{"compound": "SiSn", "space_group": "P-6m2, hexagonal", "method": "DFT-PBEsol", "shear modulus (Hill average) [GPa]": 35.68, "Young's modulus (Hill average) [GPa]": 89.85, "elastic constant C11 [GPa]": 119.8, "elastic constant C12 [GPa]": 40.33, "elastic constant C13 [GPa]": 25.81, "elastic constant C33 [GPa]": 135.9}
{"compound": "BaRhAgIn₂", "space_group": "I4mm, tetragonal", "method": "DFT-PBE", "density of states within about 0.2 eV of the Fermi level [states/eV per atom]": 0.605}
{"compound": "TiSiC₂", "space_group": "P6₃mc, hexagonal", "system": "+1.6% (11-20) biaxial strain", "method": "GW (G0W0@PBE)", "theoretical band gap [eV]": 1.49}
{"compound": "tetragonal germanium oxide", "measured": "static permittivity = 14.5 (single crystal, in the basal plane, infrared reflectance)", "method": "DFT-PBE", "remark": "doubtful", "static dielectric constant": 15.3}